| compound | space group | system | observed | functional | remark | result |
|---|---|---|---|---|---|---|
| chalcopyrite magnesium silicon phosphide | - | -1.5% [110] uniaxial strain | unstrained MgSiP2 (I-42d): volume 20.65 Å³/atom (diffraction) | r²SCAN | - | average volume per atom 20.7 Å3/atom |
| Al-Cu compound Al₂Cu₃ | R3̄m | - | - | GGA-PBEsol | - | bulk elastic modulus 124 GPa |
| lead silicide (Pb₄Si₃) | R3m | at the lattice parameters of Sn₄Si₃ | - | HSEsol | - | computed band gap 0.00 eV |
| C10H10Cl2ZnN6O2 | P-1 | on the lattice of C10H10Cl2HgN6O2 | - | r²SCAN+D3(BJ) | doubtful | CBM effective mass 5.69 m_0 |
| In-Pb compound In₇Pb₅ | Pmm2 | under biaxial strain of +1.5% in the (001) plane | - | r²SCAN | - | distance from In to its farthest first-shell neighbor 3.727 Å; perpendicular strain ε⊥ along the (001) normal -2.051 % |
| La₂PdZnSb₂O₂ | P4̄m2 | - | - | LDA | - | electronic density of states near the Fermi level (within about 0.2 eV) 0.286 states/eV per atom |
| Hf3Zr3GaBi2 | P-62m | +4.5% biaxial strain in the (11-20) plane | - | r²SCAN | - | electronic density of states near the Fermi level (within about 0.2 eV) 0.280 states/eV per atom; strain energy per atom 48.27 meV/atom; direction-averaged in-plane stress σip (positive for tension) 7.319 GPa |
| Y₄SiPTeSe | Imma | ordered C2/m structure with 100% unlike-atom pairs | - | TASK | - | electronic density of states near the Fermi level (within about 0.4 eV) 0.223 states/eV per atom |
| Pd2Ni2In2BiSb | Pm | - | - | PET-OMat-S (machine-learned potential) | - | lowest zone-center optical phonon frequency (negative if imaginary) 42.80 cm⁻¹ |
| cobalt iron boride (CoFe₇B₄) | Amm2 | 12 GPa | - | GGA-PBEsol | - | distance from Fe to its farthest first-shell neighbor 2.616 Å; volumetric change -4.211 % |
| Ba₃Ge₂Si₂ | Immm | - | - | BLYP | - | electronic density of states near the Fermi level (within about 0.2 eV) 0.544 states/eV per atom |
| La-Ni-Pt-Al compound LaNi₃PtAl₆ | Amm2 | - | - | r²SCAN+rVV10 | - | computed band gap 0.00 eV |
| barium scandium cobalt oxide (BaScCoO₆) | P312 | - | - | BLYP | doubtful: it includes the strain energy of another functional's geometry | E_f -1.84 eV/atom |
| calcium silver antimonide (CaAgSb) | Pnma | under biaxial strain of +1.5% in the (001) plane | - | MVS | - | median ħω of optical transitions 3.314 eV |
| Fe-Co-Ag compound FeCo₃Ag | Cmcm | - | - | GGA-PBEsol | - | polycrystalline longitudinal sound velocity 5.508 km/s; aggregate shear-wave velocity VS 2.796 km/s; Debye temperature from elastic wave velocities 409.2 K |
| barium tantalum oxide (BaTaO₃) | Pm3̄m | - | - | GGA-PBEsol | - | mass density 9.017 g/cc; mean NN distance 2.204 Å; a-axis lattice constant 4.071 Å; mean distance between the tantalum site and the 6 closest atoms 2.035 Å |
| InGa2BN4 | R3m | - | - | GGA-PBEsol | - | average volume per atom 11.0 Å3/atom |
| CaOF | C2/m | - | - | PBEsol+D3 | - | E_f -3.04 eV/atom |
| Mg6MnAs2 | P-62m | P-62m order with 42% unlike pairs | - | r²SCAN | not the ground state | net magnetization 0.42 μB/atom |
| lanthanum yttrium oxide (La₂YO₂) | I4/mmm | +1.2% [100] uniaxial strain | - | r²SCAN | - | electronic density of states near the Fermi level (within about 0.2 eV) 1.037 states/eV per atom; strain energy per atom 0.991 meV/atom; σ (uniaxial, tension positive) 0.876 GPa |
| ordered Mg₀.₂Zn₀.₈Se₀.₈Te₀.₂ | Imm2 | -3.6% equibiaxial strain in (001), other strain components zero | - | r²SCAN | doubtful | directionally averaged hole effective mass (harmonic mean) 0.365 m_0 |
| Mg-Ir-Sn compound MgIrSn₂ | Cmcm | - | - | vdW-DF2 | - | average volume per atom 23.0 Å3/atom |
| CuVO3 | Im-3 | -0.8% biaxial strain in the (111) plane | unstrained CuVO3 (Im-3): a = 7.248 Å (polycrystal) | r²SCAN | - | a-axis lattice constant 7.194 Å; mass density 5.798 g/cc; mean NN distance 1.932 Å; shortest Cu nearest-neighbour distance 1.938 Å; distance from Cu to its farthest first-shell neighbor 2.562 Å; perpendicular strain ε⊥ along the (111) normal 0.809 % |
| Ba-Pb compound BaPb₆ | Cmcm | - | - | vdW-DF2 | - | computed band gap 0.00 eV |
| hafnium platinum oxide (HfPtO₄) | Cmmm | - | - | QSGW | - | computed minimum direct band gap 2.942 eV |
| AlPO₄ (aluminium phosphate) | P2₁ | - | - | GGA-PBEsol | - | total-energy difference E − E_P6422 -7.63 meV/atom |
| AsAuF₆ | Fm3̄m | at the lattice parameters of SbAuF₆ | - | GGA-PBEsol | doubtful | directionally averaged hole effective mass (harmonic mean) 2.767 m_0 |
| CuAu-type copper indium sulfide | - | under biaxial strain of -1.6% in the (001) plane | - | rMS-RPBEl | - | strain energy per atom 3.972 meV/atom; direction-averaged in-plane stress σip (positive for tension) -1.614 GPa |
| indium bismuth selenide (InBi₄Se₇) | P3̄m1 | +2% equibiaxial strain in (0001), other strain components zero | - | rVV10 | doubtful: the average over energy may be far from the value at the Fermi level itself, and can even change the other way | electronic density of states near the Fermi level (within about 0.4 eV) 0.248 states/eV per atom |
| Hg2SnGeSb3P | P1 | at 2 GPa | - | GGA-PBEsol | - | a-axis lattice constant 6.170 Å; unit-cell parameter b 6.198 Å; c 7.408 Å; mass density 7.075 g/cc; mean NN distance 2.516 Å; shortest Sb nearest-neighbour distance 2.619 Å |
| ordered ZrV₂MoSi₁.₅Ge₀.₅ | C2 | - | - | PET-OMAD-S (machine-learned potential) | - | E_f -0.42 eV/atom |
| calcium molybdenum nitride (CaMoN₂) | Pmmn | - | - | r²SCAN | - | electronic density of states near the Fermi level (within about 0.2 eV) 0.275 states/eV per atom; VRH shear modulus G 88.84 GPa; modulus of elasticity (Hill average) 224.0 GPa; Poisson's ratio (Voigt–Reuss–Hill average) 0.261; polycrystalline longitudinal sound velocity 7.176 km/s; aggregate shear-wave velocity VS 4.083 km/s |